DFT results

## CaWO4 (calcium tungsten oxide) (space group P2/c)
r2SCAN results
atomic volume: 13 Å³ per atom
measured: CaWO4 (I41/a): volume = 13.02 Å³/atom (298 K, diffraction)

## Cu3ZrSe3 (space group P-1)
r2SCAN+rVV10 results
atomic volume: 18 Å³ per atom